| formula | space group | case | theory | result | measured |
|---|---|---|---|---|---|
| Cd3Se2Te | P3m1 | - | Stillinger-Weber (force field) | wavenumber of the lowest-lying optical phonon at the Brillouin zone centre (negative if imaginary) 52.04 cm-1 | - |
| Pb2SiS4 | Ama2 | - | TASK | hole eff. mass (directional harmonic avg.) 1.035 m_0 | - |
| HgGa2Se2Te2 | C2 | - | DD-r²SCANH | theoretical lowest direct band-gap energy E_dir 1.576 eV | - |
| Ta6AlSn | Pm-3 | - | BEEF-vdW | formation energy from the elements -0.05 eV/atom | - |
| CuSnS3 | R-3 | - | rVV10 | density of states within about 0.2 eV of the Fermi energy 0.761 states/eV per atom | - |
| ordered CdSe0.5Te0.5 | R3m | [0001] axis strained uniaxially by -1% | r²SCAN+rVV10 | theoretical lowest direct band-gap energy E_dir 0.624 eV | - |
| InTe | Pnnm | - | mBJ | theoretical E_gap 0.00 eV | InTe (I4/mcm): band gap = 0.22 eV (polycrystal, optical absorption) |
| zincblende HgTe | - | - | Stillinger-Weber (force field) | average volume per atom 33.7 Å³ per atom | volume = 34.01 Å³/atom (diffraction) |
| CsLiGeF6 | P312 | -1.5% (0001) biaxial strain | r²SCAN+rVV10 | average volume per atom 15.9 Å³ per atom | - |
| NiAuPb2 | P-3m1 | - | vdW-DF2 | wavenumber of the lowest-lying optical phonon at the Brillouin zone centre (negative if imaginary) 51.30 cm-1 | - |
| Rb2AuI | P4/mmm | at the lattice parameters of Rb2AuBr | SCAN | theoretical lowest direct band-gap energy E_dir 2.750 eV | - |
| α-Ta2C | P-3m1 | -0.8% biaxial strain in the (11-20) plane | DFT-PBEsol | density of states within about 0.2 eV of the Fermi energy 0.242 states/eV per atom; total energy per atom referenced to zero strain 3.147 meV per atom; mean in-plane stress σ_∥ (positive = tensile) -4.653 GPa | - |